| Formula | Space group | Case | Theory | Result | measured |
|---|---|---|---|---|---|
| Li2Ga2S3Se | C2, #5 | - | HSE06 hybrid DFT | calculated smallest valence-to-conduction band gap at the same k-point 3.911 eV | - |
| Na2AcYS4 | P2/m | at 4.5 GPa | r2SCAN+SOC | calculated smallest valence-to-conduction band gap at the same k-point 2.654 eV | - |
| CdZn4S5 | R3m, #160 | - | optB86b-vdW | calculated smallest valence-to-conduction band gap at the same k-point 1.509 eV | CdZn4S5 (alloy, F-43m): band gap 3.25 eV (film, 190 nm, optical absorption) |
| HgTe | P3221 | +3.6% shear strain between [11-20] and [0001] | HSE06 hybrid DFT | calculated smallest valence-to-conduction band gap at the same k-point 1.421 eV; strain energy per atom 1.870 meV/atom; τ 0.481 GPa | unstrained HgTe (F-43m): band gap 0.0 eV (300 K) |
| MgTiIrAl | F-43m, #216 | (001) plane strained biaxially by +2.4% | HSE06 hybrid DFT | calculated smallest valence-to-conduction band gap at the same k-point 1.786 eV | - |
| Al2Te5 | I4/m, #87 | - | HSE06 hybrid DFT | calculated smallest valence-to-conduction band gap at the same k-point 2.061 eV | - |
| InAl4SbAs4 | Imm2, #44 | (001)-plane biaxial strain: +1.5%, cell clamped out of plane | DFT (PBEsol) | calculated smallest valence-to-conduction band gap at the same k-point 0.757 eV | - |
| CsTlSe | P4/nmm, #129 | - | HSE06 hybrid DFT | calculated smallest valence-to-conduction band gap at the same k-point 1.594 eV | - |